## Co4B3 in C2/c, +1.5% strain applied along the [010] axis
GGA-PBEsol results
lattice constant a: 6.210 Å
lattice constant b: 4.917 Å
lattice constant c: 7.514 Å
density: 7.887 g/cm³
mean distance to the nearest neighbour: 1.947 Å
shortest distance from B to its first shell of neighbours: 1.867 Å

## BaMg4Si3 in P4/mmm
GGA-PBE results
lattice constant a: 4.622 Å
lattice constant c: 8.604 Å
density: 2.881 g/cm³
mean distance to the nearest neighbour: 2.776 Å
experiment: a = 4.612 Å

## MnFe2Ni9 in P-3m1, -0.75% uniaxial strain along [1-100]
GGA-PBEsol results
lattice constant a: 4.919 Å
lattice constant c: 6.064 Å
density: 9.036 g/cm³
mean distance to the nearest neighbour: 2.453 Å
shortest distance from Fe to its first shell of neighbours: 2.459 Å
longest distance from Fe to its first shell of neighbours: 2.479 Å

## cubic calcium difluoride
GGA-PBE results
lattice constant a: 5.516 Å
density: 3.090 g/cm³
mean distance to the nearest neighbour: 2.388 Å
experiment: a = 5.468 Å (fluorite), density 3.18 g/cm³ (cubic, 293 K)

## In5PAs2Sb2 in Imm2, (001) plane strained biaxially by -1.5%
GGA-PBE results
lattice constant a: 4.404 Å
lattice constant b: 21.98 Å
lattice constant c: 6.417 Å
density: 5.338 g/cm³
mean distance to the nearest neighbour: 2.669 Å
shortest distance from Sb to its first shell of neighbours: 2.818 Å

## As3Sb in Pm
GGA-PBEsol results
lattice constant a: 4.151 Å
lattice constant b: 3.925 Å
lattice constant c: 5.738 Å
density: 6.175 g/cm³
mean distance to the nearest neighbour: 2.583 Å
β of the conventional cell: 94.54 °

## Li4Mg in C2/m
GGA-PBEsol results
lattice constant a: 13.96 Å
lattice constant b: 4.931 Å
lattice constant c: 2.978 Å
density: 0.860 g/cm³
mean distance to the nearest neighbour: 2.866 Å
β of the conventional cell: 101.2 °

## PbSi7C8 in R3m, -0.5% biaxial strain in the (0001) plane
GGA-PBEsol results
lattice constant a: 3.135 Å
lattice constant c: 62.45 Å
density: 4.685 g/cm³
mean distance to the nearest neighbour: 1.895 Å
shortest distance from Pb to its first shell of neighbours: 2.112 Å
longest distance from Pb to its first shell of neighbours: 2.276 Å